Mn3Pt [P-4m2], (001) plane strained biaxially by -2.25% by PBEsol -> magnetic moment 0.00 μB/atom
BAlAsSb [Pmm2] by PBEsol -> a-axis length 3.776 angstrom, length of lattice vector b 3.837 angstrom, c-axis lattice parameter 5.660 angstrom, theoretical density 4.747 g/cm^3, average nearest-neighbor distance 2.283 angstrom, minimum distance from As to its nearest neighbors 2.201 angstrom
Ag7Li [Fm-3m] by PBE -> density of states N(E) averaged over approximately EF ± 0.2 eV 0.282 states/eV per atom, Hill-averaged shear modulus GH 28.12 GPa, Hill Young's modulus EH 75.50 GPa, second-order elastic constant C11 98.74 GPa, second-order elastic constant C12 70.41 GPa, second-order elastic constant C44 44.39 GPa
smithsonite (zinc carbonate) [R-3c] by RPBE (remark: without LO-TO splitting) -> highest Γ-point phonon frequency 1363 cm^-1 [observed: highest zone-centre phonon = 1408 cm⁻¹ (powder, Raman)]
Fe9Ni3O16 [Pmm2] by PBE+U -> ΔEf -1.56 eV per atom
3C-silicon carbide [F-43m] by PBE -> electron band mass 0.29 m0 [observed: electron mass = 0.31 m_e (zincblende)]
MoO6W [P21], (001) plane strained biaxially by +2% by PBE0@PBE -> calculated minimum direct band gap 3.514 eV
AsIn2P [P-4m2], at p = 1 GPa by LDA -> volume 25.5 Å³/atom
Co3Pd [R-3m], (0001) plane strained biaxially by -1.5% by PBE (remark: doubtful) -> E(ε) − E(0) 6.780 meV per atom
SSn2Te [P4/mmm] by CHGNet 0.3.0 (machine-learned potential) -> volume 28.6 Å³/atom
RbLaOSe [Pmm2] by PBEsol -> Hill-averaged shear modulus GH 11.00 GPa, Hill Young's modulus EH 29.19 GPa, polycrystalline Poisson's ratio ν (Hill average) 0.327, vL (polycrystal) 3.169 km/s, vt (polycrystal) 1.609 km/s
SSeSn [P-3m1] by PBE+D3(BJ) -> Hill-averaged shear modulus GH 21.28 GPa, Hill Young's modulus EH 53.00 GPa, second-order elastic constant C11 113.5 GPa, second-order elastic constant C12 31.24 GPa, second-order elastic constant C13 15.44 GPa
MgHg2Se3 [Immm], on the lattice of MgCd2Se3 by PBEsol -> calculated band gap 0.00 eV
Ni3Ru3ScZr [P-4m2], at p = 2.5 GPa by PBEsol -> volume change -1.187 %
Al2BiLuO6 [Fm-3m] by MACE-MPA-0 (machine-learned potential) -> frequency of the lowest Γ-point optical mode (negative values denote imaginary frequencies) -286.3 cm^-1
GeSi2N4 [R3m], at 10 GPa by HSE06@PBE -> calculated minimum direct band gap 4.211 eV
MoO3 [Pm-3m], on the lattice of ReO3 by r²SCAN -> ΘD (elastic) 743.1 K [observed: unstrained MoO3 (Pnma): Debye temperature = 340 K (calorimetric, specific heat)]
Ga3InS4 [P3m1] by PBE+D3(BJ) -> theoretical density 4.152 g/cm^3, average nearest-neighbor distance 2.392 angstrom, a-axis length 3.653 angstrom, c-axis lattice parameter 15.65 angstrom, average of the 3 shortest interatomic distances from the S site 2.392 angstrom
Ge5Si7 [Cm] by PET-MAD-S 1.6 (machine-learned potential) (remark: without LO-TO splitting) -> highest Γ-point phonon frequency 482 cm^-1
GaO3Sc [Pnma] by r²SCAN+rVV10 -> volume 10.0 Å³/atom
AlMn3 [Fm-3m] by TPSS (remark: not the ground state) -> magnetic moment 0.99 μB/atom
MoAl3 [I4/mmm], +1.6% uniaxial strain along [110] by SevenNet-l3i5 (machine-learned potential) -> E(ε) − E(0) 1.245 meV per atom, uniaxial normal stress (compression negative) 1.588 GPa
WMoGeSi3 [Cm] by PET-OMat-S (machine-learned potential) -> volume 14.0 Å³/atom
Li2TaNbSe6 [P4/m], at 6 GPa by PET-OMat-S (machine-learned potential) -> volume 21.7 Å³/atom